{"compound": "monoclinic Cu₂B₂STe₃", "space_group": "C2", "method": "PET-MAD-S 1.6 (machine-learned potential)", "B0 [GPa]": 81}
{"compound": "hexagonal YScCO", "space_group": "P6₃mc", "method": "DFT (r2SCAN)", "V/N [A^3/atom]": 15.4}
{"compound": "fluorite calcium difluoride", "system": "uniaxially strained by +0.75% along [110]", "method": "DFT (PBEsol)", "min. optical phonon freq. at Γ (imag. as negative) [cm^-1]": 241.5, "Tr(κL)/3 at 300 K [W/(m K)]": 8.388, "average lattice thermal conductivity of the isotopically pure crystal at 300 K [W/(m K)]": 8.424, "measured": "unstrained CaF2 (Fm-3m): thermal conductivity 10 W/(m K) (300 K)"}
{"compound": "BaSWO6", "space_group": "P3", "method": "DFT (r2SCAN)", "V/N [A^3/atom]": 15.7}
{"compound": "rhombohedral CuSiAsSe", "space_group": "R3m", "method": "SevenNet-l3i5 (machine-learned potential)", "min. optical phonon freq. at Γ (imag. as negative) [cm^-1]": 58.65}
{"compound": "CuAlSnTe4", "space_group": "I-4", "method": "DFT (PBEsol)", "B0 [GPa]": 31}
{"compound": "rhombohedral Cu₂Zn₃", "space_group": "R-3m", "method": "hybrid DFT (HSE06)", "E_form [eV/atom]": -0.10, "measured": "Cu2Zn3 (phase not stated): formation enthalpy -16 kcal/mol (298 K)"}
{"compound": "cubic elemental tin (Sn)", "space_group": "Pm-3n", "method": "DFT (PBEsol)", "V/N [A^3/atom]": 26.8, "measured": "Sn (I41/amd): volume 27.06 Å³/atom (298 K, diffraction)"}
{"compound": "marcasite-type ruthenium dinitride", "method": "HSE12s", "theoretical bandgap [eV]": 0.00}
{"compound": "cubic MnCoNiZn", "space_group": "F-43m", "method": "WC", "net magnetization [Bohr magnetons per atom]": 1.03}
{"compound": "cubic magnesium fluorotitanate (MgTiF₆)", "space_group": "Fm-3m", "method": "DFT (r2SCAN)", "min. optical phonon freq. at Γ (imag. as negative) [cm^-1]": -33.26, "ε∞ (isotropic average)": 2.138, "orientationally averaged refractive index in the long-wavelength limit": 1.462, "linear birefringence (e-ray index minus o-ray index)": 0.000}
{"compound": "CaAgSeCl", "space_group": "R-3m", "system": "-1.5% biaxial strain in the (0001) plane", "method": "HSE06+D3", "min. optical phonon freq. at Γ (imag. as negative) [cm^-1]": 48.61}
{"compound": "cubic CoIn", "space_group": "Pm-3m", "method": "DFT (PBEsol)", "remark": "without LO-TO splitting", "ω_max(Γ) [cm^-1]": 209}
{"compound": "tetragonal GdIr₂Ga₂", "space_group": "I4/mmm", "method": "PET-OMat-S (machine-learned potential)", "V/N [A^3/atom]": 18.3}
{"compound": "Ca2MgPAs", "space_group": "Cmc21", "method": "WC", "V/N [A^3/atom]": 24.2}
{"compound": "CsLi2Sb", "space_group": "Pmmn", "method": "DFT (PBEsol)", "theoretical bandgap [eV]": 0.88}
{"compound": "tetragonal gallium sesquiselenide (Ga₂Se₃)", "space_group": "I4₁md", "system": "-1.2% (001) biaxial strain", "method": "GW (G0W0 from r2SCAN)", "theoretical min. direct gap [eV]": 3.206, "measured": "unstrained Ga2Se3 (α, sphalerite, F-43m): smallest direct gap 2.1 eV"}
{"compound": "CaCu2", "space_group": "Imma", "system": "on the lattice of CaAu2", "method": "PET-OMat-S (machine-learned potential)", "min. optical phonon freq. at Γ (imag. as negative) [cm^-1]": -42.88}
{"compound": "trigonal Sr₂SnSe₃", "space_group": "P-3m1", "method": "AM05", "V/N [A^3/atom]": 29.3}
{"compound": "trigonal Ac₂SeSTe", "space_group": "P3m1", "method": "MACE-MPA-0+D3(BJ) (machine-learned potential)", "V/N [A^3/atom]": 32.5}
{"compound": "tetragonal AgRbK₂OI₂", "space_group": "I4mm", "method": "hybrid DFT (HSE06)", "remark": "doubtful", "direction-averaged hole mass mh (harmonic mean) [m_e]": 3.123}
{"compound": "cubic IrRhZnGa", "space_group": "F-43m", "system": "ε_biax = +3% in the (110) plane, all other strains zero", "method": "DFT (r2SCAN)", "mean nearest-neighbour distance [Å]": 2.621, "shortest Ga–neighbor distance in the first coordination shell [Å]": 2.618, "longest Ga bond length in the first coordination shell [Å]": 2.679}
{"compound": "tetragonal lithium rubidium molybdate (RbLiMoO₄)", "space_group": "I-4", "method": "hybrid DFT (HSE06)", "theoretical min. direct gap [eV]": 6.211}
{"compound": "InAl3As2P2", "space_group": "P3m1", "method": "DFT (LDA)", "remark": "without LO-TO splitting", "ω_max(Γ) [cm^-1]": 448}